Calculated properties

Formula & Space group & System & Method & Remark & Result & expt. \\
\hline
monoclinic RuCo & Pm & - & r²SCAN & - & density of states within about 0.2 eV of the Fermi level 1.191 states/eV per atom; spin polarisation near the Fermi level -24.32 %; largest spin moment on one atom 1.989 μB & - \\
monoclinic Hg$_5$MnSe$_2$Te$_4$ & Cm & - & GGA-PBE & - & volume 33.6 Å³/atom & - \\
trigonal SrZn$_2$Sb$_2$ & P$\bar{3}$m1 & - & RPBE & doubtful & density of states within about 0.2 eV of the Fermi level 0.033 states/eV per atom & - \\
cubic HfCoSi & F$\bar{4}$3m & - & DFT-LDA & - & density of states within about 0.2 eV of the Fermi level 1.721 states/eV per atom; mean Fermi velocity 1.646 10⁵ m/s; spin polarisation near the Fermi level -9.17 %; largest spin moment on one atom 0.204 μB & - \\
cubic CsPbCl$_3$ & - & - & r2SCAN+D3(BJ) & - & bulk modulus 26 GPa & bulk modulus 20.5 GPa (cubic perovskite, 323 K, adiabatic, from single-crystal constants, pulse ultrasonic elastic constants) \\
fcc Au & - & - & GGA-PBEsol & - & density of states within about 0.2 eV of the Fermi level 0.284 states/eV per atom; mean Fermi velocity 13.36 10⁵ m/s; shear modulus (Hill average) 24.07 GPa; Young's modulus (Hill average) 69.07 GPa; elastic constant C11 194.7 GPa; elastic constant C12 168.0 GPa & shear modulus 27 GPa, Young's modulus 80 GPa (fcc, 293 K), C11 196 GPa (single crystal), C12 162.98 GPa (single crystal, 296.5 K) \\
trigonal GaBNAs & P3m1 & at p = 1.5 GPa & rev-vdW-DF2 & - & lattice constant a 2.647 Å; lattice constant c 9.054 Å; density 5.122 g/cm³; mean distance to the nearest neighbour 2.088 Å; shortest distance from Ga to its first shell of neighbours 2.647 Å; longest distance from Ga to its first shell of neighbours 2.896 Å & - \\
monoclinic ordered In$_{0.5}$Ga$_{0.5}$N & Cm & -1.2% isotropic strain within the (010) plane & HSE06@PBE & - & calculated band gap 1.69 eV & In0.5Ga0.5N (alloy, wurtzite, P63mc): band gap 1.75 eV (film, 295 K, optical absorption) \\
orthorhombic ordered Sn$_{0.3125}$Ge$_{0.6875}$ & Pmm2 & -1.5% isotropic strain within the (010) plane & GGA-PBEsol & - & longest distance from Sn to its first shell of neighbours 2.651 Å; strain normal to the (010) plane 1.039 % & - \\
rhombohedral ordered HgSe$_{0.5}$Te$_{0.5}$ & R3m & - & r²SCAN & without LO-TO splitting & highest zone-center phonon 159 cm-1 & - \\
monoclinic Mn$_5$O$_8$ & C2/m & - & TPSS & doubtful: it includes the strain energy of another functional's geometry & formation energy -1.72 eV/atom & - \\
orthorhombic YSc$_3$InN$_5$ & Cmmm & - & revPBE & doubtful: it includes the strain energy of another functional's geometry & formation energy -1.42 eV/atom & - \\
trigonal MgZnPI & P3m1 & at p = 8 GPa & GGA-PBEsol & doubtful & static dielectric constant 11.8 & - \\
monoclinic MgZn$_2$O$_3$ & Cm & -1.5% isotropic strain within the (001) plane & DFT-LDA & - & energy relative to the unstrained cell 3.332 meV/atom; mean in-plane stress, positive in tension -2.775 GPa & - \\
InScO3 & P3m1 & +2.4% biaxial strain in the (11-20) plane, other dimensions held & r²SCAN & - & mean distance to the nearest neighbour 2.140 Å; shortest distance from O to its first shell of neighbours 2.011 Å; longest distance from O to its first shell of neighbours 2.970 Å & - \\
ordered WS$_{0.5}$Se$_{1.5}$ & - & 2D sheet & GGA-PBE & doubtful & electron affinity 3.47 eV & - \\
trigonal ordered PbSe$_{0.5}$Te$_{0.5}$ & P3m1 & - & PBEsol0 & - & calculated band gap 1.96 eV & PbSe0.5Te0.5 (alloy, Fm-3m): band gap 0.3 eV (300 K, optical gap) \\
trigonal SnWS$_2$Te$_2$ & P3m1 & - & MACE-MPA-0 (machine-learned potential) & doubtful: it includes the strain energy of another functional's geometry & formation energy -0.17 eV/atom & - \\
monoclinic In$_2$GaP$_3$ & Cm & - & GGA-PBE & - & electron effective mass 0.07 m_e & - \\
AlN & Fm-3m & - & GW (G0W0 from PBE) & - & calculated band gap 5.98 eV & AlN (phase not stated): band gap 6.2 eV (extrapolated to 0 K, Varshni fit) \\
La2CF & R-3m & - & GGA-PBEsol & - & formation energy -1.50 eV/atom & - \\
trigonal Eu$_2$Cu$_{12}$P$_7$ & P$\bar{3}$ & - & PBE+U & - & formation energy -0.30 eV/atom & - \\
hexagonal AgAu$_3$InBi & P$\bar{6}$m2 & - & DFT-LDA & - & density of states within about 0.2 eV of the Fermi level 0.364 states/eV per atom & - \\
C15 ScFe$_2$ & - & - & GGA-PBE & doubtful: it includes the strain energy of another functional's geometry & formation energy -0.24 eV/atom & - \\
CaHgGeSb2 & P-6m2 & -2.4% biaxial strain in the (0001) plane & r²SCAN & - & lattice constant a 4.439 Å; lattice constant c 18.21 Å; density 5.953 g/cm³; mean distance to the nearest neighbour 2.874 Å; shortest distance from Hg to its first shell of neighbours 2.774 Å; longest distance from Hg to its first shell of neighbours 2.818 Å & - \\
hexagonal Ta$_3$SnTe$_6$ & P6$_3$/mcm & - & MACE-MPA-0 (machine-learned potential) & - & shear modulus (Hill average) 21.62 GPa; Young's modulus (Hill average) 53.58 GPa; elastic constant C11 84.47 GPa; elastic constant C12 18.10 GPa; elastic constant C13 20.67 GPa; elastic constant C33 38.91 GPa & - \\
hcp Ag & P63/mmc & - & GFN1-xTB (tight binding) & - & volume 18.9 Å³/atom & volume 17.81 Å³/atom (diffraction) \\
tetragonal YGaAl$_2$N$_4$ & P$\bar{4}$2m & - & GGA-PBEsol & - & hole mass (harmonic mean over directions) 1.596 m_e & - \\
tetragonal ordered Cd$_{0.5}$Hg$_{0.5}$Br$_2$ & P$\bar{4}$m2 & +0.75% isotropic strain within the (001) plane & PBE+D3(BJ) & without LO-TO splitting & highest zone-center phonon 186 cm-1 & - \\
NbMoPt4Si6 & Pm & -1.5% uniaxial strain along [010] & GGA-PBEsol & - & volume 14.7 Å³/atom & - \\
hexagonal Al$_2$InGaO$_6$ & P$\bar{6}$m2 & - & BLYP & doubtful & hole mass (harmonic mean over directions) 1.803 m_e & - \\
orthorhombic CoFe & Cmm2 & +1.5% isotropic strain within the (010) plane & MEAM (force field) & - & volume 11.6 Å³/atom & unstrained CoFe (Pm-3m): volume 11.66 Å³/atom (diffraction) \\